Computed values

| compound | space group | theory | volume per atom [Å^3/atom] | measured |
|---|---|---|---|---|
| HfTi2N4 | C2/m | DFT (r2SCAN) | 13.0 | - |
| Ba6Ni3O11 | Immm | DFT (r2SCAN) | 15.3 | - |
| SrV3NSe4 | Pmmn | r2SCAN+rVV10 | 19.8 | - |
| Hf6Zr2C | Pmn21 | DFT (r2SCAN) | 20.7 | - |
| Ba2PdO3 | Immm | DFT (r2SCAN) | 17.5 | volume 17.39 Å³/atom (diffraction) |
| KBa5Hf4RuTcO18 | P2/m | hybrid DFT (HSE06) | 13.8 | - |
| LaMg2GaO5 | P-1 | DFT (r2SCAN) | 11.8 | - |
| KTlBr4 | Pnma | r2SCAN+rVV10 | 37.0 | - |
| Sc2CO | R-3m | DFT (r2SCAN) | 12.0 | - |
| Ba3TiN3 | P63/m | DFT (r2SCAN) | 24.2 | - |
| K5TbCu8F32 | P422 | hybrid DFT (HSE06) | 15.7 | - |
| BeMnCrO4 | P21/c | r2SCAN+U | 9.3 | - |
| YB3O6 | P1 | r2SCAN+rVV10 | 11.0 | - |
| Au2SnMoS6 | P1 | r2SCAN+rVV10 | 22.8 | - |
| Ba3Sc4O9 | P63/m | DFT (r2SCAN) | 14.6 | - |
| CoPd3S4 | P42/m | DFT-PBEsol | 16.1 | - |